First-principles data

r2SCAN run on TlAgO2F2 [#2] finished: net magnetization = 0.00 μB/atom
PBE run on Hf3N4 [#176] finished: net magnetization = 0.00 μB/atom
HSE06 run on LiBiS2 [R-3m] finished: calculated electronic band gap = 2.03 eV
HSE06 run on TiVF6 [R-3] finished: calculated smallest direct gap = 1.04 eV
r2SCAN+D4 run on LiH2PO4 [#13] finished: net magnetization = 0.00 μB/atom
r2SCANh run on RbLi3TiS4 [#160] finished: mean atomic volume = 25.4 Å³ per atom
PBE0 run on matlockite (PbClF) [P4/nmm] finished: calculated smallest direct gap = 5.28 eV, calculated fundamental gap including spin–orbit effects = 4.89 eV, D_calc = 7.01 g/cm³, E_compound − E_competing phases = -31 meV atom⁻¹ [experimental value: optical gap = 4.59 eV (single crystal, transmission edge), density = 7.129 g/cm³ (matlockite)]
r2SCAN+U run on CoF3 [#72] finished: maximum altermagnetic spin splitting = 0.30 eV, mean altermagnetic band splitting = 0.062 eV, energy by which the lowest altermagnetic ordering is favored over its best non-AM competitor = 59.0 meV per magnetic atom
r2SCAN run on Cs5PdP2 [#63] finished: mean atomic volume = 60.7 Å³ per atom
r2SCAN+rVV10 run on Tl5InTe4 [#2] finished: formation enthalpy = -0.34 eV per atom
r2SCAN run on VCr4GeB2 [#140] finished: D_calc = 6.87 g/cm³, E_compound − E_competing phases = 96 meV atom⁻¹, cohesive energy = 4.60 eV per atom, electronic DOS g(EF) = 0.60 per eV per atom
r2SCAN+U run on NiScF6 [#5] finished: maximum atomic magnetic moment μ_max = 0.92 μB, μ0M = 0.12 T, energy gain of the FM state over the most stable alternative spin configuration = 1 meV per magnetic atom